Computed values

Crystal, Space group, Method, Calculated bandgap [eV], experimental value
hexagonal YSeF, P-6m2, HSE06, 2.31, -
Ti5IrPt4, P4/mmm, r2SCAN, 0.00, -
orthorhombic titanium platinum silicide Ti3Pt2Si3, Cmcm, HSE06, 0.00, -
triclinic C5H5NICl, P-1, HSE06, 2.92, -
orthorhombic calcium nickel arsenide Ca3Ni2As3, Cmcm, r2SCAN, 0.00, -
rhombohedral lead mercury iodide Pb2HgI4, R-3m, HSE06, 2.48, -
orthorhombic scandium vanadium oxide ScVO4, Cmcm, GW (G0W0@r²SCAN), 5.25, "ScVO4 (I41/amd): optical gap 3.49 eV (77 K, lowest band of the luminescence excitation spectrum)"
La2ZrN2Se2, I4/mmm, HSE06, 1.56, -